Computed values

DFT-PBEsol run on ZrSe2, sheet (remark: without LO-TO splitting) finished: highest Γ-point phonon frequency = 257 cm-1
MACE-MPA-0 (machine-learned potential) run on Pb₂ZrSnO₆ in I4mm, No. 107 finished: lowest zone-center optical phonon frequency (negative if imaginary) = -82.11 cm-1
LDA+U run on spinel manganese thiochromite (remark: not the ground state) finished: V/N = 18.1 Å³ per atom; vs measured: volume = 18.45 Å³/atom (diffraction)
DFT-PBE run on InGaAs2 in P3m1 finished: lowest zone-center optical phonon frequency (negative if imaginary) = 46.00 cm-1
MACE-MPA-0 (machine-learned potential) run on HfNb₃O₈ in Pmmm, No. 47 (remark: without LO-TO splitting) finished: highest Γ-point phonon frequency = 627 cm-1
DFT-PBEsol run on ordered InSe₀.₁₂₅S₀.₅Te₀.₃₇₅ in Cmm2, No. 35 finished: longest In–neighbour distance in the first coordination sphere = 4.245 Å
DFT (LDA) run on GaBAsSb in R3m, No. 160 finished: V/N = 19.0 Å³ per atom
MACE-MPA-0 (machine-learned potential) run on AuIn2Sb2 in Aea2 finished: ΔEf = -0.06 eV/atom
DFT-PBEsol run on Cs₂AgSbF₆ in Fm-3m, No. 225 finished: static dielectric constant = 12.7
DFT-PBEsol run on ordered AlIn₀.₅Ga₀.₅O₃ in R3, No. 146, with the lattice vectors of Sc₂InGaO₆ (remark: without LO-TO splitting) finished: highest Γ-point phonon frequency = 547 cm-1
DFT-PBEsol run on LuScSi₂O₇ in C2, No. 5, +3.6% (100) biaxial strain finished: longest Sc–neighbour distance in the first coordination sphere = 2.162 Å, (100) out-of-plane strain = -3.043 %
PET-OMat-S+D3(BJ) (machine-learned potential) run on AlScCl₆ in R3, No. 146 finished: lowest zone-center optical phonon frequency (negative if imaginary) = 94.26 cm-1
DFT-PBEsol run on CoFe in R-3m, No. 166 finished: mass density = 8.924 g cm⁻³, mean distance to the closest neighbouring atom = 2.471 Å, a = 2.472 Å, c-axis length = 12.10 Å, shortest interatomic distance involving Co = 2.471 Å; vs measured: CoFe (wairauite, Pm-3m): density = 8.2 g/cm³
DFT-PBE run on FeNbAs₂Cl₂ in P-6m2, No. 187 (remark: doubtful: it includes the strain energy of another functional's geometry) finished: ΔEf = -0.41 eV/atom
DFT-PBE run on Cd5Zn3Te8 in Cm finished: mass density = 5.547 g cm⁻³, mean distance to the closest neighbouring atom = 2.741 Å, a = 29.82 Å, unit-cell edge length b = 4.545 Å, c-axis length = 7.890 Å, angle between the a and c axes of the conventional cell = 95.17 degrees
DFT-PBE run on TiZr2NbSi4 in Pmm2 finished: electronic DOS in a window of about ±0.2 eV centered on the Fermi energy = 0.573 states/eV per atom
PBEsol+D3(BJ) run on InSb₃Te₆, isolated sheet (remark: doubtful: it includes the strain energy of another functional's geometry) finished: ΔEf = 0.01 eV/atom
DFT-r2SCAN run on TaWTe8 in P422, -1.5% uniaxial strain along [001] finished: V/N = 29.7 Å³ per atom
DFT-PBE run on GaScO3 in R-3 (remark: doubtful: it includes the strain energy of another functional's geometry) finished: ΔEf = -2.63 eV/atom
DFT-PBEsol run on rock-salt CsF in Fm-3m, +1% biaxial strain in the (001) plane finished: calculated band gap = 5.32 eV; vs measured: unstrained CsF (NaCl structure, Fm-3m): band gap = 9.8 eV
PET-MAD-S 1.6 (machine-learned potential) run on YPd₃Ge in P4mm, No. 99, (001) in-plane biaxial strain of +3%, no out-of-plane cell relaxation finished: strain energy per atom = 23.15 meV per atom, average in-plane normal stress (+ tensile, − compressive) = 6.313 GPa
DFT-PBE run on SrZn₂Ge₂ in I4/mmm, No. 139 finished: electronic DOS in a window of about ±0.2 eV centered on the Fermi energy = 0.241 states/eV per atom
SevenNet-l3i5 (machine-learned potential) run on HfSiO4 in F-43m, +2% biaxial strain in the (001) plane, other dimensions held (remark: without LO-TO splitting) finished: highest Γ-point phonon frequency = 989 cm-1; vs measured: unstrained HfSiO4 (I41/amd): highest zone-centre phonon = 1022 cm⁻¹ (powder, Raman spectroscopy)
HSE06@PBE run on chalcopyrite magnesium silicon nitride, uniaxially strained by -1% along [001] finished: calculated direct gap Eg,dir = 4.974 eV; vs measured: MgSiN2 (Pna21): smallest direct gap = 6.35 eV (film, optical transmittance)